- PbF4 (lead(IV) fluoride) (I4/mmm, No. 139), sheet, 3 layers: r2SCAN+D3(BJ) CBM depth below vacuum 8.43 eV
- Au1 Cu1 (C2/m, No. 12), (010)-oriented surface, 5.5 Å film: EAM (force field) E_surf 1.44 J/m2
- ε-triiron nitride, neutral N vacancy defect, 24-atom cell, Fe-rich: PET-OMat-S (machine-learned potential) formation enthalpy 0.49 eV
- monoclinic germanium monophosphide: r2SCAN+D3(BJ) mean layer spacing 6.500 angstrom
- Cd1 Pb3 Te4 (R-3m, No. 166), (11-20)-oriented surface, 6.7 Å film: DFT (PBE) IP 4.26 eV
- BiSbSeTe2, neutral Sb vacancy in a sheet, 35-atom cell: DFT (PBEsol) (remark: doubtful) total spin moment m_s of the cell 0.001 Bohr magnetons, highest spin moment of any atom 0.000 Bohr magnetons
- diamond cubic Si (Fd-3m), (110) surface, 9.6 Å film, hydrogen-capped: DFT-LDA IP 4.81 eV
- In2SeS, sheet: DFT (PBEsol) a 3.910 angstrom, b 20.29 angstrom, mean nearest-neighbour distance 2.555 angstrom, vertical distance between the top and bottom atoms 5.423 angstrom, mean interatomic distance between indium and its 4 nearest neighbouring atoms 2.623 angstrom
- zinc-blende CdSe (F-43m): r2SCAN meta-GGA average volume per atom 28.9 A^3/atom; vs lab value: CdSe (P63mc): volume 28.05 Å³/atom (diffraction)
- InGa2As3 (Cmc21), (010) surface, 7.1 Å film: DFT (PBE) (remark: doubtful: it includes the strain energy of another functional's geometry) E_surf 0.42 J/m2
- AgCuS (copper silver sulfide) (Cmcm, No. 63), (010)-oriented surface, 6.7 Å film: PET-MAD-S 1.6 (machine-learned potential) E_surf 0.42 J/m2
- O4 Ru1 W1 (Cmmm, No. 65), (010)-oriented surface, 10.3 Å film: DFT (PBEsol) WF 5.27 eV
- Ge2 Mg1 O6 Zn1 (R3, No. 146): GW (G0W0 from PBE) calculated energy gap 4.65 eV
- KLiBi2O6 (R3): DFT (PBE) calculated widest band gap in the vicinity of the Fermi level 0.283 eV, calculated energy of the lowest unoccupied state relative to the highest occupied state 0.283 eV
- ordered Zr0.5Hf0.5C (R-3m, No. 166), (10-10)-oriented surface, 5.7 Å film: DFT-LDA DOS within ~0.2 eV of E_F 0.702 states/eV per atom
- LaAgAl3 (I4mm), (100) surface, 10.9 Å film: r2SCAN+SOC calculated energy gap 0.00 eV
- ordered Sn0.5Ge0.125Si0.375 (Pmm2, No. 25): DFT (PBE) K_0 51 GPa
- Be2 Si2 Ta1 Y1 (P-3m1, No. 164): DFT (PBEsol) a 3.709 angstrom, c 7.308 angstrom
- Co1 Ge1 Ni1 Si1 (Pmm2, No. 25), (110)-oriented surface, 4.4 Å film: PET-OMat-S (machine-learned potential) E_surf 0.95 J/m2
- Nb1 Se4 W1 (P-6m2, No. 187): rVV10 DOS within ~0.4 eV of E_F 0.413 states/eV per atom
- CuPt-ordered GaP0.5As0.5, Si dopant on a Ga site (next to 1 As and 3 P), 12.5% Si: SCAN calculated widest band gap in the vicinity of the Fermi level 0.830 eV, calculated energy of the lowest unoccupied state relative to the highest occupied state 0.000 eV; vs lab value: undoped GaP0.5As0.5 (alloy, F-43m): band gap 2.0 eV (300 K)
- AgInTe2 (silver indium ditelluride) (R3m, No. 160), neutral In vacancy defect, 28-atom cell: DFT (PBE) average nearest-neighbor outward relaxation at the defect site -0.162 angstrom, largest host-atom relaxation distance 0.343 angstrom
- Br2 Cl1 P3 Zn6 (P31m, No. 157): PBEsol+D3(BJ) calculated energy gap 0.00 eV
- wurtzite GaSb (P63mc), (10-10) surface, 7.5 Å film: DFT (PBEsol) IP 4.56 eV; vs lab value: GaSb (F-43m): ionisation energy 4.76 eV